Au4Ti(001) (I4/m), film 5.9 angstroms in thickness; PBE; workfunction: 4.4 eV
FeSe (P4/nmm), 2D sheet, 1 monolayer; PBE (remark: doubtful); workfunction: 4.3 eV; vs measured: FeSe (P4/nmm): work function 5.05 eV (on the (001) face, by laser photoemission, on a cleaved crystal)
W6Ti(110) (C2/m), film 8.6 angstroms in thickness; LDA; workfunction: 4.4 eV
beta-tin Si (I41/amd), (001) surface, 7.9 Å film; BLYP; workfunction: 4.1 eV; vs measured: Si (Fd-3m): work function 4.85 eV (single crystal, (001) face, 2x1 reconstructed clean surface)
NiPdGeSi(100) (Pmn21), film 5.0 angstroms in thickness; PBE; workfunction: 4.5 eV
MoP2(010) (Cmc21), film 5.6 angstroms in thickness; PBEsol; workfunction: 4.9 eV
Au, slab cut parallel to the (111) plane, ca. 7 Å thick, outermost gold exchanged for silver; r2SCAN; workfunction: 4.6 eV
hcp Lu(0001), film 10.9 angstroms in thickness; PBE; workfunction: 3.4 eV; vs measured: Lu (P63/mmc): work function 3.15 eV